Computed values

Compound & Space group & System & Functional & Remark & Result & observed \\
\hline
ordered Sc$_{0.75}$In$_{0.25}$N & C2/m & +2% biaxial strain in the (001) plane & LDA & - & calculated band gap 0.88 eV & - \\
WMoGeSi$_{3}$ & P4mm & - & PBEsol & - & formation energy -0.41 eV per atom & - \\
Hf$_{2}$Zr$_{2}$CN$_{3}$ & Imm2 & +2% biaxial strain in the (010) plane, other dimensions held & PBEsol & - & mean distance to the nearest neighbour 2.269 Å; shortest distance from C to its first shell of neighbours 2.251 Å; longest distance from C to its first shell of neighbours 2.319 Å & - \\
Sb & P4/mmm & - & LDA & doubtful: it includes the strain energy of another functional's geometry & energy relative to the Pm-3m structure -5.25 meV/atom & - \\
Zr$_{3}$N$_{2}$ & R$\bar{3}$m & - & PET-MAD-S 1.6 (machine-learned potential) & - & formation energy -1.57 eV per atom & - \\
FeCr$_{2}$Se$_{4}$ & C2/m & +1.5% biaxial strain in the (010) plane & LDA & - & volume 15.2 Å³ per atom & - \\
Ba$_{3}$SrZr$_{2}$O$_{8}$ & Amm2 & +3% uniaxial strain along [001] & r2SCAN & - & lattice constant a 5.871 Å; lattice constant b 5.871 Å; lattice constant c 13.70 Å; density 5.696 g/cm³; mean distance to the nearest neighbour 2.269 Å; shortest distance from Ba to its first shell of neighbours 2.642 Å & - \\
GeI$_{2}$ & - & atomically thin sheet & MS2 & - & electron affinity 3.65 eV & - \\
YGe$_{2}$SbTe$_{5}$ & P3m1 & P3m1 order with 30% unlike pairs & rVV10 & - & energy relative to the P3m1 order with 20% unlike pairs 22.92 meV/atom & - \\
Sc$_{5}$InN$_{6}$ & Cmmm & -1% biaxial strain in the (001) plane & PBE & - & calculated band gap 0.31 eV & - \\
Sn$_{3}$Ge$_{2}$SiN$_{8}$ & Pm & +2% biaxial strain in the (001) plane, other dimensions held & PET-OMat-S (machine-learned potential) & - & energy relative to the unstrained cell 11.24 meV/atom; mean in-plane stress, positive in tension 5.969 GPa & - \\
ordered Sn$_{0.75}$Ge$_{0.25}$O$_{2}$ & P2/m & - & MACE-MPA-0 (machine-learned potential) & - & shear modulus (Hill average) 92.38 GPa; Young's modulus (Hill average) 237.2 GPa; Poisson's ratio (Hill average) 0.284; longitudinal speed of sound in a polycrystal 6.854 km/s; transverse speed of sound in a polycrystal 3.767 km/s; elastic Debye temperature 548.6 K & - \\
Mn$_{2}$AgAl & P4/mmm & no spin & LDA & - & density of states within about 0.4 eV of the Fermi level 1.692 states/eV per atom & - \\
Sc2O3 & R-3c & at 6 GPa & PBEsol & - & change in volume -3.036 % & - \\
CaCu5-type LaNi$_{5}$ & - & - & PET-OMat-S (machine-learned potential) & - & volume 14.2 Å³ per atom & volume = 14.42 Å³/atom (diffraction) \\
Mg$_{4}$ZrTiO$_{8}$ & C2/m & - & PBEsol & - & lattice constant a 10.50 Å; lattice constant b 5.991 Å; lattice constant c 6.133 Å; density 3.844 g/cm³; mean distance to the nearest neighbour 1.988 Å; β of the conventional cell 125.3 ° & - \\